{"compound": "tetragonal AuMn3N", "space_group": "P-4m2, tetragonal", "system": "-3% isotropic strain within the (110) plane", "method": "PBEsol+DMFT", "largest lasting moment of a d shell in the paramagnet [μB]": 3.517, "largest instantaneous moment of a d shell [μB]": 3.687}
{"compound": "rhombohedral V2NbTaO6", "space_group": "R3, rhombohedral", "method": "r²SCAN", "density of states within about 0.2 eV of the Fermi level [states/eV per atom]": 0.262, "spin polarisation near the Fermi level [%]": -83.15, "largest spin moment on one atom [μB]": 1.975}
{"compound": "Pt2CoSi", "space_group": "Fmmm", "method": "PET-OMat-S (machine-learned potential)", "formation energy [eV/atom]": -0.44}
{"compound": "CoS2O7", "space_group": "P-1", "method": "HSE", "magnetic moment [μB/atom]": 0.30}
{"compound": "VPdS2", "space_group": "P-6m2", "method": "HSE", "elastic constant C13 [GPa]": 59.73, "elastic constant C33 [GPa]": 499.2, "elastic constant C44 [GPa]": 34.46, "Poisson's ratio (Hill average)": 0.288, "longitudinal speed of sound in a polycrystal [km/s]": 5.930, "transverse speed of sound in a polycrystal [km/s]": 3.236}
{"compound": "tetragonal BaF2", "space_group": "P4/nmm, tetragonal", "system": "-1.5% axial strain in the [110] direction", "experimental value": "unstrained BaF2 (Fm-3m): smallest direct gap 11.0 eV (far-UV reflectance)", "method": "MGGAC", "calculated smallest direct gap [eV]": 7.330}
{"compound": "CuZr", "space_group": "R-3m", "method": "GGA-PBEsol", "volume [Å³/atom]": 17.4}
{"compound": "orthorhombic ZrAl4GeO10", "space_group": "Amm2, orthorhombic", "method": "GGA-PBEsol", "formation energy [eV/atom]": -2.83}
{"compound": "hexagonal ZnLaSb", "space_group": "P63/mmc, hexagonal", "method": "sX-LDA", "calculated band gap [eV]": 0.00}
{"compound": "orthorhombic In2IrBa", "space_group": "Cmcm, orthorhombic", "method": "r²SCAN", "density of states within about 0.2 eV of the Fermi level [states/eV per atom]": 0.479}
{"compound": "HfIr6Ge6", "space_group": "P6/mmm", "method": "r²SCAN", "density of states within about 0.4 eV of the Fermi level [states/eV per atom]": 0.248}
{"compound": "monoclinic VAg2CuS3Se", "space_group": "Cm, monoclinic", "method": "HSE", "calculated band gap [eV]": 1.77}
{"compound": "La8As4Sb3P", "space_group": "I4/mmm", "system": "+4.5% uniaxial strain along [001]", "method": "SOGGA", "volume [Å³/atom]": 30.9}
{"compound": "tetragonal GaNiMn2N", "space_group": "P4/mmm, tetragonal", "method": "GGA-PBEsol", "density [g/cm³]": 7.950, "mean distance to the nearest neighbour [Å]": 2.021, "lattice constant a [Å]": 3.714, "lattice constant c [Å]": 3.821, "mean distance from the Ni site to its 2 nearest neighbours [Å]": 1.911}
{"compound": "hexagonal GaBN2", "space_group": "P-6m2, hexagonal", "system": "external pressure of 3 GPa", "method": "rev-vdW-DF2", "volume [Å³/atom]": 11.7}
{"compound": "tetragonal Pt4Rh3Mo", "space_group": "I4/mmm, tetragonal", "method": "r²SCAN", "density of states within about 0.2 eV of the Fermi level [states/eV per atom]": 1.213}